Computed values

Calculations on Ag2HgGeSe4 (space group #121) with r2SCAN+rVV10 yield a field gradient Vzz (Ge) of -0.25 ×10²¹ V/m², a quadrupole coupling size (Ge) of 1.18 MHz and a highest NQR line (Ge) of 0.197 MHz.
Calculations on HgCdS2 (space group #33) with r2SCAN+rVV10 yield a field gradient Vzz (Hg) of -0.63 ×10²¹ V/m², a field gradient's asymmetry (Hg) of 0.71, a quadrupole coupling size (Hg) of 5.92 MHz and a highest NQR line (Hg) of 3.20 MHz.
Calculations on MnPd6Au (space group #123) with r2SCAN yield a field gradient Vzz (Au) of 1.40 ×10²¹ V/m² and a field gradient's asymmetry (Au) of 0.00.
Calculations on Ba2ZnFe2F14 (space group #7) with r2SCAN+U yield an other spins edge below the valence band top of 0.55 eV and an other spins edge above the conduction band bottom of 1.77 eV.
With r2SCAN, we obtain for Pd4Pt2Au3 (space group #12) a field gradient Vzz (Pt) of -2.74 ×10²¹ V/m² and a field gradient's asymmetry (Pt) of 0.34.
Calculations on CoP2 (space group #14) (r²SCAN-relaxed geometry) with G0W0 from PBE yield a calculated band gap of 0.71 eV. When it is measured, the band gap is 0.34 eV (powder, temperature dependence of resistivity).
With r2SCAN with HSE06 band edges, we obtain for La on Ba's site in BaAlNbO5 (space group C2/c) (remark: further charges may be stable) a transition level below conduction band (+1/0) of 0.52 eV.
With r2SCAN+rVV10, we obtain for NaInSe2(01-12) (R-3m) on a Sb2TeSe2(0001) (R3m) substrate an interface dipole of 0.09 eV.
With GW (G0W0 from r2SCAN), we obtain for Ag2InGaTe2Se2 (space group #5) a calculated least direct gap of 1.31 eV, a calculated band gap with spin-orbit coupling of 1.18 eV and a calculated least direct gap with spin-orbit coupling of 1.18 eV.
With r2SCAN, we obtain for Au-197 Mossbauer data on Au2PdAl (space group #63) a quadrupole splitting (Au) of -1.40 mm/s, a field gradient Vzz (Au) of -12.6 ×10²¹ V/m² and a field gradient's asymmetry (Au) of 0.52.
With HSE06 + spin-orbit coupling, we obtain for holes in CdZn4S5 (space group P3m1) a highest power factor over relaxation time (300 K) of 3.2 ×10¹⁰ W/(m K² s), a highest power factor over relaxation time (600 K) of 7.2 ×10¹⁰ W/(m K² s) and a highest power factor over relaxation time (900 K) of 16 ×10¹⁰ W/(m K² s).
With r2SCAN, we obtain for the 193Ir Mössbauer spectrum of GdRuIrSi2 (space group I-4m2) a quadrupole splitting (Ir) of 1.60 mm/s, a field gradient Vzz (Ir) of 10.4 ×10²¹ V/m² and a field gradient's asymmetry (Ir) of 0.00.